DFT results

Compound  Symmetry  Case  Theory  Result  measured
AlF4Na  Pnma  -  r2SCAN  theoretical density 3.00 g/cc; energy above the convex hull of competing phases 41 meV atom⁻¹; cohesive energy per atom 4.94 eV/atom  -
ClRhTe  C2/m  -  vdW-DF3-opt2  net magnetic moment μ 0.0 μ_B/atom  -
AsBF7Rb  P1  -  r2SCAN  calculated E_gap 6.7 eV  -
K2NaSbSe4  I-42m  -  HSE06  calculated smallest direct gap 2.27 eV  -
CaMgSn2  P4/mmm  wavelength: 633, thickness: 10  PBEsol, for the best-conducting or the mean polarisation  lowest plasmon energy for the electric field along the most conductive direction or averaged over directions 12.65 eV  -
K2O2Pd  Immm  -  HSE06  calculated smallest direct gap 3.55 eV  -
Cu2P  Fm-3m  -  a learned potential, quasi-harmonic to first order, on a structure that the potential relaxed and DFT didn't  average linear thermal expansion coefficient at 300 K (machine-learning potential) 15.4 ×10⁻⁶ K⁻¹; average coefficient of linear thermal expansion between 300 and 1000 K from a machine-learned interatomic potential 16.3 ×10⁻⁶ K⁻¹; thermodynamic Grüneisen parameter at 300 K computed with a machine-learned interatomic potential 2.03; (∂P/∂T)_V at 300 K from a machine-learned interatomic potential 5.70 MPa/K; axial thermal expansivity along a at T = 300 K using a machine-learned force field 15.4 ×10⁻⁶ K⁻¹; α_b (300 K, MLIP) 15.4 ×10⁻⁶ K⁻¹  -
AlLiS4Si  P222  -  r²SCANh  calculated E_gap 4.1 eV  -
AcO3Sc  Imma  -  r2SCAN  ΔH_f -3.8 eV/atom  -
Br2NSc2  P-3m1  -  r²SCAN+rVV10  net magnetic moment μ 0.0 μ_B/atom  -
TlInTe2  Fd-3m  -  r2SCAN  mean atomic volume 32 Å³/atom  TlInTe2 (I4/mcm): volume = 32.28 Å³/atom (diffraction)
P2SSe2  P1  -  derived from perturbation theory for the dielectric response (r²SCAN)  birefringence in the layer plane 0.322  -